{"compound": "Al4TeSeS2", "space_group": "P3m1", "system": "+0.75% uniaxial strain along [1-100]", "method": "PBE+D3(BJ)", "energy relative to the unstrained structure [meV atom⁻¹]": 0.320, "σ_uniaxial (tensile > 0) [GPa]": 0.649}
{"compound": "Li2GeTeO6", "space_group": "R3, #146", "system": "under biaxial strain of -1.5% in the (11-20) plane, other dimensions fixed", "method": "HSE06@PBE", "theoretical energy band gap [eV]": 3.41, "experiment": "unstrained Li2GeTeO6 (R3): band gap = 4.65 eV (powder, diffuse reflectance)"}